Calculated properties

## tetragonal SrCrS₂ (No. 129), same cell size and shape as BaCrS₂
GGA-PBEsol results
magnetic moment per atom: 1.0 μB per atom

## double perovskite Ca₂LaTaO₆
GGA-PBEsol results
m_h* (harmonic average over directions): 3.154 m_e

## orthorhombic C₁₂H₄N₄S₃ (No. 33), under 3 GPa pressure
HSE06+D3(BJ) results
calculated E_g (direct): 1.794 eV

## trigonal Pr₂O₃ (praseodymium(III) oxide) (No. 164), biaxial ε_∥ = -3.6%, (112̄0) plane
GGA-PBEsol results
magnetic moment per atom: 0.8 μB per atom

## trigonal Ba₂CoZnO₂S₂ (No. 156)
r²SCAN results
formation energy: -1.9 eV/atom

## rhombohedral Fe₂IrB₃ (No. 155)
PET-OMat-S (machine-learned potential) results
single-crystal elastic constant C44: 185.8 GPa
ν_H: 0.284
longitudinal sound velocity v_l (polycrystalline): 6.805 km/s
shear sound speed (polycrystalline): 3.737 km/s
Debye characteristic temperature from elastic data: 594.5 K

## tetragonal Ag₂CuSbTe₄ (No. 82)
PET-MAD-S 1.6 (machine-learned potential) results
incompressibility: 42 GPa

## rhombohedral Sr₂SiGeH₁₂ (No. 166), biaxial ε_∥ = +2.4%, (0001) plane
GGA-PBEsol results
atomic volume: 10 A^3/atom

## LaMnAl4 (Pmma)
r²SCAN results
formation energy: -0.4 eV/atom

## InGaPAs (Cm), +3% uniaxial strain along [001]
DFT-LDA results
atomic volume: 24 A^3/atom

## tetragonal Fe₂PtNi₉ (No. 123)
MACE-MPA-0 (machine-learned potential) results
wavenumber of the lowest-lying optical phonon at the Brillouin zone centre (negative if imaginary): 91.30 cm^-1

## cubic AuIn₂ (No. 225), uniaxial strain ∥ [111]: -0.75%
r2SCAN+SOC results
atomic volume: 23 A^3/atom
experimental value: unstrained AuIn2 (Fm-3m): volume = 22.91 Å³/atom (diffraction)